DFT results

formula & space group & system & theory & result & measured \\
\hline
H$_2$CdO$_2$ & P$\bar{3}$m1, no. 164 & - & r²SCAN+D4 & second-order elastic constant C$_{33}$ 63.30 GPa; second-order elastic constant C$_{44}$ 21.01 GPa & - \\
CuPt-ordered GaInP$_2$ & - & - & DFT-LDA & second-order elastic constant C$_{33}$ 152.9 GPa; second-order elastic constant C$_{44}$ 36.72 GPa; Poisson's ratio (Voigt–Reuss–Hill average) 0.269; empirical-model Hv 6.232 GPa; longitudinal acoustic velocity (polycrystalline average) 5.355 km s⁻¹; v$_t$ (polycrystal) 3.011 km s⁻¹ & - \\
hafnium(IV) selenide & P$\bar{3}$m1, no. 164 & lattice fixed to that of HfS$_2$ & rev-vdW-DF2 & second-order elastic constant C$_{33}$ 128.6 GPa; second-order elastic constant C$_{44}$ 36.73 GPa & - \\
wurtzite zinc monoselenide & P6$_3$mc, no. 186 & - & DFT (PBE) & second-order elastic constant C$_{33}$ 111.7 GPa; second-order elastic constant C$_{44}$ 22.61 GPa; Poisson's ratio (Voigt–Reuss–Hill average) 0.296; longitudinal acoustic velocity (polycrystalline average) 4.274 km s⁻¹; v$_t$ (polycrystal) 2.303 km s⁻¹; Debye temperature from elastic constants 266.6 K & ZnSe (F-43m): longitudinal speed of sound = 4.27 km/s (298 K), transverse speed of sound = 2.46 km/s, Debye temperature = 270 K (calorimetric, T to 0 limit, from fit to heat capacity data); ZnSe (zinc blende, F-43m): Poisson's ratio = 0.28 \\
SnSSe & R3m & - & DFT (PBE) & second-order elastic constant C$_{33}$ 70.40 GPa; second-order elastic constant C$_{44}$ 19.10 GPa & - \\
wurtzite GaP & P63mc & - & vdW-DF-C09 & second-order elastic constant C$_{33}$ 173.2 GPa; second-order elastic constant C$_{44}$ 39.18 GPa; Poisson's ratio (Voigt–Reuss–Hill average) 0.242; empirical-model Hv 7.415 GPa; longitudinal acoustic velocity (polycrystalline average) 5.975 km s⁻¹; v$_t$ (polycrystal) 3.486 km s⁻¹ & GaP (F-43m): Poisson's ratio = 0.31 (single crystal), Knoop hardness = 9 GPa, longitudinal speed of sound = 6.32 km/s (298 K), transverse speed of sound = 3.75 km/s \\
wurtzite indium monophosphide & - & - & PW91 & second-order elastic constant C$_{33}$ 120.1 GPa; second-order elastic constant C$_{44}$ 26.19 GPa; Poisson's ratio (Voigt–Reuss–Hill average) 0.281; empirical-model Hv 4.684 GPa; longitudinal acoustic velocity (polycrystalline average) 4.746 km s⁻¹; v$_t$ (polycrystal) 2.619 km s⁻¹ & InP (F-43m): Poisson's ratio = 0.36, microindentation hardness = 540 kgf/mm², or 5.3 GPa, transverse speed of sound = 3.1 km/s; InP (zincblende, F-43m): longitudinal speed of sound = 5.13 km/s (300 K) \\
LiAgSnSb2 & P-4m2 & - & WC & second-order elastic constant C$_{33}$ 53.34 GPa; second-order elastic constant C$_{44}$ 16.84 GPa & - \\
MoSeTe & P$\bar{3}$m1, no. 164 & - & rVV10 & second-order elastic constant C$_{33}$ 52.27 GPa; second-order elastic constant C$_{44}$ 13.96 GPa; Poisson's ratio (Voigt–Reuss–Hill average) 0.240 & - \\
C40 TaSi2 & P6422 & - & r2SCAN meta-GGA & second-order elastic constant C$_{33}$ 494.1 GPa; second-order elastic constant C$_{44}$ 149.5 GPa & C33 = 467.7 GPa (resonant ultrasound spectroscopy), C44 = 143.7 GPa (resonant ultrasound spectroscopy) \\
wurtzite CdSe & P63mc & - & DFT (PBE) & second-order elastic constant C$_{33}$ 73.33 GPa; second-order elastic constant C$_{44}$ 12.72 GPa; Poisson's ratio (Voigt–Reuss–Hill average) 0.354; longitudinal acoustic velocity (polycrystalline average) 3.483 km s⁻¹; v$_t$ (polycrystal) 1.657 km s⁻¹; Debye temperature from elastic constants 178.9 K & C33 = 83.66 GPa (hexagonal, class 6mm), C44 = 13.4 GPa, Poisson's ratio = 0.37, longitudinal speed of sound = 3.86 km/s (single crystal, 300 K, piezoelectrically active mode), transverse speed of sound = 1.54 km/s (300 K), Debye temperature = 182 K \\
HfZrPb$_2$O$_6$ & P4/mmm, no. 123 & - & DFT (PBE) & second-order elastic constant C$_{33}$ 305.6 GPa; second-order elastic constant C$_{44}$ 67.39 GPa; Poisson's ratio (Voigt–Reuss–Hill average) 0.282; longitudinal acoustic velocity (polycrystalline average) 5.493 km s⁻¹; v$_t$ (polycrystal) 3.028 km s⁻¹; Debye temperature from elastic constants 411.5 K & - \\
LiLaIn6 & P4/mmm & - & DFT (PBEsol) & second-order elastic constant C$_{33}$ 70.95 GPa; second-order elastic constant C$_{44}$ 29.44 GPa & - \\
anatase-type SnO2 & I41/amd & - & rVV10 & second-order elastic constant C$_{33}$ 182.8 GPa; second-order elastic constant C$_{44}$ 32.60 GPa; Poisson's ratio (Voigt–Reuss–Hill average) 0.355; longitudinal acoustic velocity (polycrystalline average) 5.892 km s⁻¹; v$_t$ (polycrystal) 2.792 km s⁻¹; Debye temperature from elastic constants 384.8 K & SnO2 (P42/mnm): Debye temperature = 570 K; SnO2 (rutile, P42/mnm): Poisson's ratio = 0.294 (298 K, Hill average from single-crystal constants, ultrasonic pulse), longitudinal speed of sound = 7.02 km/s, transverse speed of sound = 3.84 km/s \\
RbO$_3$Cl & R3m, no. 160 & - & DFT (PBEsol) & second-order elastic constant C$_{33}$ 11.63 GPa; second-order elastic constant C$_{44}$ 10.71 GPa; Poisson's ratio (Voigt–Reuss–Hill average) 0.251; longitudinal acoustic velocity (polycrystalline average) 2.852 km s⁻¹; v$_t$ (polycrystal) 1.645 km s⁻¹; Debye temperature from elastic constants 209.2 K & - \\
2H-copper aluminum dioxide & P6$_3$/mmc, no. 194 & - & DFT-LDA & second-order elastic constant C$_{33}$ 635.2 GPa; second-order elastic constant C$_{44}$ 40.44 GPa; Poisson's ratio (Voigt–Reuss–Hill average) 0.306; longitudinal acoustic velocity (polycrystalline average) 7.713 km s⁻¹; v$_t$ (polycrystal) 4.078 km s⁻¹; Debye temperature from elastic constants 637.4 K & - \\